[PET-MAD-S 1.6 (machine-learned potential)] Pb2SSe in P3m1: formation energy = -0.56 eV/atom
[GGA-PBE] Ru2Cl3I3 in Amm2 (remark: doubtful: it includes the strain energy of another functional's geometry): formation energy = -0.38 eV/atom
[r²SCAN] YRe2SiC in Cmcm: calculated band gap = 0.00 eV
[HSE06@PBE] chalcopyrite AgGaSe2: calculated smallest direct gap = 1.270 eV [measured: band gap = 1.8 eV (powder, optical band gap)]
[r²SCAN] Sb2Se2Te, nanosheet, biaxially strained in plane by +0.75% (remark: doubtful): electron affinity = 4.76 eV
[PBE+D3(BJ)] B2NP in Pmm2, at 1.5 gigapascals: volume = 11.5 Å³/atom
[MACE-MPA-0 (machine-learned potential)] Ta2TiSi6 (tantalum titanium silicide) in C222: bulk modulus = 222 GPa
[r²SCAN] In6GaSb7 (indium gallium antimonide) in R3m (remark: doubtful): density of states within about 0.4 eV of the Fermi level = 0.032 states/eV per atom
[HSEsol] Hf3S5Te, nanosheet: ionization potential = 5.52 eV
[GGA-PBEsol] YAu2 in I4/mmm, on the lattice of ScAu2: density of states within about 0.2 eV of the Fermi level = 0.329 states/eV per atom, mean Fermi velocity = 6.994 10⁵ m/s, Drude plasma energy (mean over directions) = 5.168 eV, Drude plasma energy (in the basal plane) = 5.294 eV, Drude plasma energy (along c) = 4.907 eV, resistivity times mean free path, ρλ (mean over directions) = 14.27 10⁻¹⁶ Ω m²
[GGA-PBE] Heusler FeCo2Ge, at 2.5 gigapascals: lattice constant a = 5.710 Å, density = 8.788 g/cm³, mean distance to the nearest neighbour = 2.473 Å, shortest distance from Ge to its first shell of neighbours = 2.473 Å, longest distance from Ge to its first shell of neighbours = 2.473 Å, change in volume = -1.305 % [measured: FeCo2Ge (Fm-3m) at ambient pressure: a = 5.738 Å (298 K)]
[HSE] CuBiPCl in Pmn2_1: calculated band gap = 0.95 eV
[r²SCAN] MoNbTi2O8 (molybdenum niobium titanium oxide) in C2/m (remark: doubtful): volume = 11.1 Å³/atom
[GGA-PBE] InGa3Al2P6 in Pm, +0.5% uniaxial strain along [010] (remark: doubtful): hole mass (harmonic mean over directions) = 0.273 m_e
[GGA-PBE] rock-salt LaAs, under biaxial strain of -1% in the (001) plane (remark: doubtful): density of states within about 0.2 eV of the Fermi level = 0.107 states/eV per atom
[GGA-PBEsol] Li2Sn2C3 in R3m, +0.8% biaxial strain in the (0001) plane: lattice constant a = 3.521 Å, lattice constant c = 27.45 Å, density = 4.857 g/cm³, mean distance to the nearest neighbour = 2.163 Å, shortest distance from Li to its first shell of neighbours = 2.150 Å, longest distance from Li to its first shell of neighbours = 2.455 Å
[MACE-MPA-0 (machine-learned potential)] Ge3Zr2HfO9 in P-3m1 (remark: without LO-TO splitting): highest zone-center phonon = 877 cm-1
[r²SCAN] intermetallic MoIn4 in Immm: magnetic moment = 0.33 μB/atom
[GGA-PBEsol] Ni3SO6 in R3 (remark: not the ground state): magnetic moment = 0.60 μB/atom
[GGA-PBEsol] Y3CF5 in P-62m, at 4 gigapascals: electron effective mass = 0.43 m_e
[GGA-PBEsol] Ta6CN5 in P2/m: formation energy = -1.03 eV/atom
[DFT-LDA] HfSn3S7Se in P3m1: electron effective mass = 0.46 m_e
[r2SCAN+rVV10] Pb2Bi2Se5 (lead bismuth selenide) in P-3m1: lowest optical phonon at the zone centre (negative if imaginary) = 24.37 cm⁻¹
[PET-MAD-S 1.6+D3(BJ) (machine-learned potential)] Mo2S3Te in Imm2, uniaxial [100] strain of +0.8%: volume = 20.0 Å³/atom
[WC] wurtzite BeTe in P63mc: calculated band gap = 2.11 eV [measured: BeTe (F-43m): band gap = 2.8 eV]
[GGA-PBE] In3GaSe4 (indium gallium selenide), nanosheet (remark: doubtful): ionization potential = 5.87 eV
[PBE+D3(BJ)] AlBNAs in P-6m2: formation energy = -0.17 eV/atom
[MACE-MPA-0 (machine-learned potential)] Ba3ZrPb2O9 (barium zirconium lead oxide) in P4/mmm: formation energy = -2.35 eV/atom
[PBE+D3(BJ)] SnReS2Se2 in P3m1: volume = 20.9 Å³/atom
[GGA-PBE] SrBaF4 (strontium barium fluoride) in P4/mmm: calculated band gap = 6.43 eV
[r²SCAN] AgNbS3 in R3c: volume = 20.7 Å³/atom
[GGA-PBE] Mg4As2O9 in P-3, at 4 gigapascals: lattice constant a = 5.038 Å, lattice constant c = 13.51 Å, density = 4.374 g/cm³, mean distance to the nearest neighbour = 1.885 Å, shortest distance from As to its first shell of neighbours = 1.773 Å, longest distance from As to its first shell of neighbours = 1.942 Å